Calculated properties

## F6SiSr (R-3, No. 148), at the lattice parameters of SrGeF6
HSE06 hybrid DFT results
remark: doubtful
calculated Eg (direct): 9.199 eV
hole effective mass (harmonic mean over directions): 7.426 mₑ

## α-cristobalite O2Si, applied [001]–[100] shear of +2.25%
HSE06 hybrid DFT results
calculated Eg (direct): 7.395 eV
hole effective mass (harmonic mean over directions): 1.661 mₑ
strain energy: 1.835 meV/atom
shear stress component: 1.770 GPa
measured: unstrained O2Si (P42/mnm): optical gap 8.75 eV (single crystal, 290 K, optical absorption threshold)

## In2Al4P3Sb3 (P3m1)
SCAN0 results
calculated Eg (direct): 1.059 eV

## Ca5Bi2O2 (P4/mmm), +3.6% biaxial strain in the (001) plane
RS-DDH results
calculated Eg (direct): 1.423 eV
optical transition energy (median): 4.217 eV

## arsenopyrite-type IrN2, -1% [010] uniaxial strain
HSE06 hybrid DFT results
calculated Eg (direct): 1.741 eV
hole effective mass (harmonic mean over directions): 0.388 mₑ
strain energy: 2.712 meV/atom
stress along the uniaxial loading direction (positive for tension): -9.338 GPa

## Bi2Se3 (C2/m, No. 12), 3 GPa
r²SCAN+rVV10 results
calculated Eg (direct): 0.420 eV
measured: Bi2Se3 (tetradymite, R-3m) at ambient pressure: band gap 0.27 eV (298 K)

## Ba2LaO6Ta (R-3, No. 148), +1.5% [1-100] uniaxial strain
rSCAN results
calculated Eg (direct): 4.228 eV

## CsH4RbSr (Cmcm, No. 63), at the lattice parameters of CsRbCaH4
r²SCAN0 results
calculated Eg (direct): 4.809 eV

## CMgN2 (R-3m, No. 166), ε_biax = -1.5% in the (11-20) plane, all other strains zero
SCAN+rVV10 results
calculated Eg (direct): 4.967 eV

## Cd3STe4Zn2 (Cm, No. 8), 3 GPa
DD-RSH-CAM results
calculated Eg (direct): 1.952 eV

## Mg2V2O7 (P-1), +3% biaxial strain in the (001) plane, other dimensions held
M06-SX results
calculated Eg (direct): 5.294 eV

## delafossite AgInO2 (R-3m), -3% biaxial strain in the (11-20) plane
HSE06 hybrid DFT results
calculated Eg (direct): 2.792 eV
strain energy: 23.61 meV/atom
mean in-plane stress (negative in compression): -8.653 GPa
measured: unstrained AgInO2 (3-layer polytype, R-3m): smallest direct gap 3.0 eV (powder, diffuse reflectance)

## SSe9Sn5 (P3m1, No. 156)
DFT-LDA results
calculated Eg (direct): 0.819 eV

## C12H8O4S4 (C2221, No. 20), ε_biax = +2.4% in the (001) plane, all other strains zero
sX-LDA results
calculated Eg (direct): 2.099 eV

## Ba3O9Y4 (R3, No. 146)
optB88-vdW results
calculated Eg (direct): 3.537 eV
measured: band gap 5.59 eV (powder, diffuse reflectance)

## Sr8Te3SeH8 (C2/m)
AM05 results
calculated Eg (direct): 1.687 eV

## Br6In2RbY (R3, No. 146)
DFT (PBEsol) results
calculated Eg (direct): 2.947 eV

## Al2TeO6 (P-31m)
TASK results
calculated Eg (direct): 3.364 eV

## Cd2Pb2SeTe3 (Amm2, No. 38)
r²SCANh results
calculated Eg (direct): 1.679 eV
optical transition energy (median): 4.374 eV

## C32H16O6 (P21/c, No. 14), 2 GPa
DFT-LDA results
calculated Eg (direct): 0.717 eV

## InSSe (C2/m, No. 12)
DD-RSH-CAM results
calculated Eg (direct): 1.505 eV

## Cd3MgSe6Zn2 (Cm, No. 8), ε_biax = -0.5% in the (001) plane
HSE06 hybrid DFT results
calculated Eg (direct): 1.973 eV

## TiFe2Si (Fm-3m)
OFR2 results
calculated Eg (direct): 0.620 eV
measured: TiFe2Si (full Heusler L2_1, Fm-3m): band gap 0.4 eV (film, 300 K, optical absorption)

## C18H10Cl2O2S2 (P-1), -3.6% uniaxial strain along [100], other dimensions held
HISS results
calculated Eg (direct): 2.209 eV
measured: unstrained C18H10Cl2O2S2 (P-1): optical gap 2.08 eV (295 K, optical spectroscopy)

## As3RbZn4 (P4/mmm, No. 123), ε_biax = +1% in the (001) plane, all other strains zero
HSE06 hybrid DFT results
calculated Eg (direct): 0.531 eV
measured: unstrained As3RbZn4 (P4/mmm): band gap 0.58 eV (polycrystal, Arrhenius fit of intrinsic resistivity above 595 K)

## C7H6ClNO2 (P-1, No. 2), 6 GPa
rVV10 results
calculated Eg (direct): 3.042 eV

## Hf2SSe5Sn (Cm, No. 8)
r²SCAN+D3(BJ) results
calculated Eg (direct): 0.744 eV

## Ge3SeTe2 (Pmmn, No. 59)
DFT (PBEsol) results
calculated Eg (direct): 0.437 eV

## MgSTe3Zn3 (R3m, No. 160)
HSE06 hybrid DFT results
calculated Eg (direct): 1.588 eV

## Ba2HgAs2 (Cmc21), -0.8% biaxial strain in the (001) plane
M08-SO results
calculated Eg (direct): 1.761 eV

## Ba2GaNbO6 (Fm-3m, No. 225)
DD-r²SCANH results
calculated Eg (direct): 5.555 eV

## Br6IRb (R-3m, No. 166)
AM05 results
calculated Eg (direct): 0.703 eV